Computed values

| crystal | symmetry | case | method | remark | result | experiment |
|---|---|---|---|---|---|---|
| Sr2F3Cl | #160 | - | PBEsol | - | static ε_r 6.7 | - |
| sodium platinum oxide (Na2PtO2) | #71 | biaxial ε_∥ = -2.4%, (001) plane | PBE | - | softest optical mode frequency at q = 0 (negative if unstable) 116.2 cm-1 | - |
| Mn3Sc3Ge2Si | #189 | - | PBE | - | maximum local spin moment 2.280 μB | - |
| rutile titanium(IV) oxide | - | - | LDA | - | average ε_∞ 8.050; orientationally averaged refractive index in the long-wavelength limit 2.837 | electronic permittivity 7.37 (rutile, weighted mean over directions), refractive index 2.58 (rutile, single crystal, at 633 nm) |
| lithium bismuth chloride (LiBiCl6) | #148 | - | PBEsol | - | bulk modulus B 15 GPa | - |
| V4AlTe8 | F-43m | on the lattice of Nb4AlTe8 | PBE | - | average nearest-neighbor distance ⟨d_NN⟩ 2.678 Å; average of the 9 shortest interatomic distances from the V site 3.001 Å | - |
| Ru3PdGeSi3 | #6 | - | SevenNet-l3i5 (machine-learned potential) | without LO-TO splitting | highest-frequency Γ mode without LO–TO splitting 396 cm-1 | - |
| W4S7Se | P3m1 | +1% biaxial strain in the (0001) plane | LDA | doubtful | effective mass of electrons 0.44 mₑ | - |
| 4H-germanium | - | biaxial ε_∥ = -2.4%, (0001) plane | PBE | - | strain along the (0001) plane normal 0.850 % | - |
| palladium | - | - | TPSS | - | elastic tensor component C44 78.22 GPa; ν (Hill average) 0.378; longitudinal sound speed in the polycrystalline material 4.690 km s⁻¹; transverse elastic wave velocity in the polycrystal 2.078 km s⁻¹; θ_D from the mean sound velocity 283.9 K | C44 71.73 GPa (cubic, single crystal, 300 K), Poisson's ratio 0.39 (polycrystal, 295 K), longitudinal speed of sound 4540 m/s (fcc, 293 K), transverse speed of sound 1900 m/s (fcc), Debye temperature 273 K (bulk value, not surface) |
| magnesium manganese nickel oxide (Mg4MnNi3O8) | #166 | - | PBE+U | - | ΔE_f -2.24 eV per atom | - |
| Pt3Ti3GeSi2 | #174 | - | SevenNet-0 (machine-learned potential) | - | softest optical mode frequency at q = 0 (negative if unstable) 29.41 cm-1 | - |
| Zn4SSeTe2 | #6 | - | PBEsol | - | directional harmonic mean hole mass ⟨1/m_h*⟩⁻¹ 0.214 mₑ | - |
| RuCo2Ni | P4/mmm | - | r2SCAN | not the ground state | electronic density of states near the Fermi level (within about 0.2 eV) 1.086 states/eV per atom; ⟨v_F⟩ 2.929 10⁵ m/s; degree of spin polarisation around E_F -35.15 %; maximum local spin moment 1.836 μB | - |
| SrC2N2S2 | #15 | - | optB88-vdW | doubtful: it includes the strain energy of another functional's geometry | ΔE_f -0.64 eV per atom | - |
| lanthanum lutetium aluminum oxide (LaLuAl2O6) | #164 | - | PBE | - | effective mass of electrons 0.39 mₑ | - |